First-principles data

We ran r²SCAN+rVV10 on scandium cobalt germanide (Sc$_2$Co$_2$Ge$_3$) in Cmcm, orthorhombic and found that its computed band gap is 0.00 eV.
When Al$_6$N$_2$P$_3$As in Cm, monoclinic is calculated with PET-OMat-S (machine-learned potential) (remark: without LO-TO splitting), the highest zone-center phonon frequency is 571 cm-1.
We ran vdW-DF3-opt2 on ZrRhAl$_5$ intermetallic in P4/mmm, tetragonal (-2.4% (100) biaxial strain, out-of-plane dimension fixed) and found that its computed band gap is 0.00 eV.
We ran OFR2 on HfTaS2Se2 in C2/m, #12 (-2.25% biaxial strain in the (100) plane) and found that its density of states within about 0.2 eV of the Fermi level is 0.331 states/eV per atom.
When SrAl2ZrO6 in R32 is calculated with LAK, the computed smallest direct gap is 3.972 eV.
We ran r²SCAN+rVV10 on ReSnTeS$_2$Se in Cm, monoclinic and found that its mean distance from the Re site to its 6 nearest neighbours is 2.532 Å.
We ran r²SCAN on Cu2GaAlSe4 in Aem2 (+2.4% biaxial strain in the (001) plane) (remark: doubtful: the gap is so narrow that the bands may be crossed or inverted) and found that its computed smallest direct gap is 0.122 eV.
When TaRhCoZn in F-43m is calculated with GGA-PBEsol (remark: doubtful: the cell is unstable against strain in DFT), the elastic constant C11 is 206.4 GPa, the elastic constant C12 is 233.8 GPa and the elastic constant C44 is 109.0 GPa.
When TaVW$_2$ intermetallic in Fm$\bar{3}$m, cubic is calculated with PET-MAD-S 1.6 (machine-learned potential), the shear modulus (Hill average) is 62.75 GPa, the Young's modulus (Hill average) is 171.0 GPa, the elastic constant C11 is 294.6 GPa, the elastic constant C12 is 163.0 GPa, the elastic constant C44 is 60.78 GPa and the Poisson's ratio (Hill average) is 0.362.
When NaSrSb in P63/mmc is calculated with r²SCAN, the volume is 31.9 Å³/atom.
We ran GGA-PBEsol on vanadium carbide (V$_3$C$_2$) in Cmcm, orthorhombic (remark: without LO-TO splitting) and found that its highest zone-center phonon frequency is 801 cm-1.
When TaAg intermetallic in Pm$\bar{3}$m, cubic is calculated with HSE (remark: doubtful: it includes the strain energy of another functional's geometry), the formation energy is 0.68 eV/atom.
When Cd$_3$ZnSeTe$_3$ in P3m1, trigonal is calculated with r²SCAN0, the computed band gap is 2.21 eV.
When Ag2ZnSnS4 in I-42m (at 3 GPa) is calculated with HSE, the computed band gap is 1.51 eV.
When Al2GaN2As in I4mm is calculated with GGA-PBEsol, the refractive index at 193 nm is 1.996 and the extinction coefficient at 193 nm is 2.066.
We ran HSE on zirconium tantalum platinum germanide (ZrTa$_3$Pt$_2$Ge$_4$) in Cm, monoclinic (under uniaxial strain of +1% in the [001] direction) and found that its computed band gap is 0.00 eV.
When cobalt gallium oxide (CoGa$_2$O$_6$) in Pnnm, orthorhombic (spin-restricted) is calculated with BEEF-vdW, the computed band gap is 0.00 eV.
We ran HSE on Zn$_4$O$_3$Se in I$\bar{4}$2m, tetragonal and found that its formation energy is -1.27 eV/atom.
When InGaPSb in P$\bar{4}$m2, tetragonal is calculated with PBE0, the computed smallest direct gap is 1.030 eV.
When Ti$_3$Al intermetallic in P6$_3$/mmc, hexagonal (under biaxial strain of -2.4% in the (10$\bar{1}$0) plane) is calculated with EAM (force field), the energy relative to the unstrained cell is 14.44 meV/atom and the mean in-plane stress, positive in tension is -5.768 GPa.
We ran GGA-PBEsol on SiO$_2$ in P2$_1$2$_1$2$_1$, orthorhombic (under biaxial strain of +2% in the (010) plane) and found that its computed smallest direct gap is 5.516 eV. In experiments on unstrained SiO2 (P42/mnm), the optical gap is 8.75 eV (single crystal, 290 K, optical absorption threshold).
When CoNi in R-3m is calculated with optB86b-vdW, the volume is 10.6 Å³/atom.
When NbW intermetallic in Cmmm, orthorhombic is calculated with DFT-LDA, the density of states within about 0.2 eV of the Fermi level is 0.638 states/eV per atom and the mean Fermi velocity is 7.396 10⁵ m/s.
When V$_7$Zn intermetallic in I4/mmm, tetragonal is calculated with GGA-PBEsol (remark: without LO-TO splitting), the highest zone-center phonon frequency is 287 cm-1.